Calculated properties

When TiSi3O8 [Cmmm, No. 65] is calculated with G0W0+BSE, the binding energy of the lowest direct exciton is 0.741 eV and the refractive index at 589 nm with excitons is 1.992.
When NaBGeO4 [I-4, No. 82] is calculated with HSE06+BSE, the binding energy of the lowest direct exciton is 1.306 eV, the energy of the lowest bright exciton is 5.783 eV and the refractive index at 589 nm with excitons is 1.678.
When lithium hexafluorotantalate (LiTaF6) [C2/m, No. 12] (lattice parameters set to LiVF6 values) is calculated with HSE06+BSE, the binding energy of the lowest direct exciton is 3.664 eV, the energy of the lowest bright exciton is 6.089 eV and the refractive index at 589 nm with excitons is 1.565.
We ran HSE06+BSE on ceria (CeO2) [Fm-3m] (+4.5% shear strain between [001] and [110]) (remark: doubtful) and found that its binding energy of the lowest direct exciton is 0.435 eV, its energy of the lowest bright exciton is 3.174 eV and its refractive index at 589 nm with excitons is 2.721. In the lab, unstrained CeO2 (fluorite, Fm-3m) shows a refractive index of 2.2 (infrared).
When SrC2 [P42/mnm] is calculated with evGW+BSE, the binding energy of the lowest direct exciton is 0.651 eV and the refractive index at 589 nm with excitons is 1.778.
We ran HSE06+BSE on HfNF [R-3m] and found that its binding energy of the lowest direct exciton is 0.550 eV and its refractive index at 589 nm with excitons is 2.346.
We ran G0W0+BSE on layered alpha-lithium aluminum oxide and found that its binding energy of the lowest direct exciton is 0.873 eV, its energy of the lowest bright exciton is 8.874 eV and its refractive index at 589 nm with excitons is 1.771. As measured, LiAlO2 (phase not stated) has a refractive index of 1.624 (at 589 nm, in the basal plane).
We ran HSE06+BSE on calcium nitride (Ca3N2) [P-3m1, No. 164] and found that its binding energy of the lowest direct exciton is 0.482 eV and its refractive index at 589 nm with excitons is 2.857.
When aluminum oxide (Al2O3) [R-3, No. 148] is calculated with HSE06+BSE, the binding energy of the lowest direct exciton is 0.669 eV, the energy of the lowest bright exciton is 7.258 eV and the refractive index at 589 nm with excitons is 1.740. In the lab, Al2O3 (R-3c) shows an exciton binding of 0.13 eV (from a model of the critical points, by vacuum ultraviolet spectroscopy). In the lab, Al2O3 (sapphire, R-3c) shows a refractive index of 1.7 (approximate).
When R-Nb2O5 [C2/m] (+2% uniaxial strain along [010], other dimensions held) is calculated with G0W0+BSE, the binding energy of the lowest direct exciton is 1.031 eV and the refractive index at 589 nm with excitons is 2.267. Experimentally, unstrained Nb2O5 (B, C2/c) has a refractive index of 2.64 (at 632.8 nm).
When vacancy-ordered double perovskite cesium hafnium bromide is calculated with HSE06+BSE, the binding energy of the lowest direct exciton is 1.295 eV, the energy of the lowest bright exciton is 3.540 eV and the refractive index at 589 nm with excitons is 2.077.
When GaPOS3 [P1, No. 1] is calculated with G0W0+BSE, the binding energy of the lowest direct exciton is 0.609 eV, the energy of the lowest bright exciton is 4.790 eV and the refractive index at 589 nm with excitons is 2.221.
We ran HSE06+BSE on Na2HfTeO6 [R-3, No. 148] and found that its binding energy of the lowest direct exciton is 0.787 eV and its refractive index at 589 nm with excitons is 1.914.
When BaTa2O6 [P-31m] is calculated with HSE06+BSE, the binding energy of the lowest direct exciton is 1.143 eV, the energy of the lowest bright exciton is 4.378 eV and the refractive index at 589 nm with excitons is 2.155.
When CaHfN2 [I-42d] is calculated with HSE06+BSE, the binding energy of the lowest direct exciton is 0.413 eV, the energy of the lowest bright exciton is 3.251 eV and the refractive index at 589 nm with excitons is 2.518.
We ran HSE06+BSE on fluorite-type barium fluoride and found that its binding energy of the lowest direct exciton is 1.276 eV, its energy of the lowest bright exciton is 7.600 eV and its refractive index at 589 nm with excitons is 1.625. In the lab, it shows a refractive index of 1.46 (at 588 nm).
When Al2B3N5 [I-4m2, No. 119] (at p = 8 GPa) is calculated with HSE06+BSE, the binding energy of the lowest direct exciton is 0.332 eV and the refractive index at 589 nm with excitons is 2.099.
When Sr2LuBiO6 [C2/m, No. 12] is calculated with HSE06+BSE (remark: doubtful), the binding energy of the lowest direct exciton is 0.696 eV and the refractive index at 589 nm with excitons is 2.185.
When Cs2AgF3 [Immm, No. 71] is calculated with HSE06+BSE, the binding energy of the lowest direct exciton is 2.072 eV.
When CaZr2TeO8 [Cmmm, No. 65] (biaxially strained by +1.5% in the (001) plane) is calculated with HSE06+BSE, the binding energy of the lowest direct exciton is 0.756 eV and the refractive index at 589 nm with excitons is 2.061.
When Rb2TeO2F4 [I4/m, No. 87] (-2.4% strain along [001], no Poisson relaxation) is calculated with HSE06+BSE, the binding energy of the lowest direct exciton is 3.131 eV and the energy of the lowest bright exciton is 2.796 eV.
When calcium peroxide (CaO2) [Immm, No. 71] (at p = 5 GPa) is calculated with HSE06+BSE, the binding energy of the lowest direct exciton is 2.012 eV.
When Ca6TiO8 [Fm-3m] is calculated with HSE06+BSE, the binding energy of the lowest direct exciton is 1.590 eV, the energy of the lowest bright exciton is 3.734 eV and the refractive index at 589 nm with excitons is 1.962.
We ran HSE06+BSE on TlHgInCl6 [P312, No. 149] and found that its binding energy of the lowest direct exciton is 1.139 eV, its energy of the lowest bright exciton is 3.285 eV and its refractive index at 589 nm with excitons is 2.074.
We ran HSE06+BSE on barium aluminum tantalate (Ba2AlTaO6) [Fm-3m, No. 225] and found that its binding energy of the lowest direct exciton is 0.766 eV and its refractive index at 589 nm with excitons is 2.205.
When NaLaIn2I6 [R3, No. 146] is calculated with G0W0+BSE (remark: doubtful), the binding energy of the lowest direct exciton is 0.688 eV and the refractive index at 589 nm with excitons is 2.113.
When Mg2LaAgF8 [I4/mmm, No. 139] is calculated with HSE06+BSE (remark: doubtful), the binding energy of the lowest direct exciton is 1.669 eV and the refractive index at 589 nm with excitons is 1.592.
When RbLiWO4 [I-4, No. 82] is calculated with G0W0+BSE, the binding energy of the lowest direct exciton is 2.730 eV, the energy of the lowest bright exciton is 4.701 eV and the refractive index at 589 nm with excitons is 1.651.
When magnesium metagermanate (MgGeO3) [P2_1/m, No. 11] is calculated with G0W0+BSE, the binding energy of the lowest direct exciton is 0.871 eV, the energy of the lowest bright exciton is 5.655 eV and the refractive index at 589 nm with excitons is 1.676. In the lab, MgGeO3 (phase not stated) shows a refractive index of 1.759 (at 589 nm, greatest principal value).
We ran HSE06+BSE on Cs2ThI4Br2 [C2/m, No. 12] (remark: doubtful) and found that its binding energy of the lowest direct exciton is 1.275 eV, its energy of the lowest bright exciton is 3.009 eV and its refractive index at 589 nm with excitons is 2.134.
When cubic zinc peroxide (biaxially strained by -4.5% in the (001) plane) is calculated with HSE06+BSE, the binding energy of the lowest direct exciton is 1.115 eV, the energy of the lowest bright exciton is 3.377 eV and the refractive index at 589 nm with excitons is 1.922.
When strontiofluorite (strontium fluoride) (applied [001]–[110] shear of +1.5%) is calculated with HSE06+BSE, the binding energy of the lowest direct exciton is 1.286 eV, the energy of the lowest bright exciton is 7.821 eV and the refractive index at 589 nm with excitons is 1.562. In the lab, unstrained SrF2 (Fm-3m) shows a refractive index of 1.44.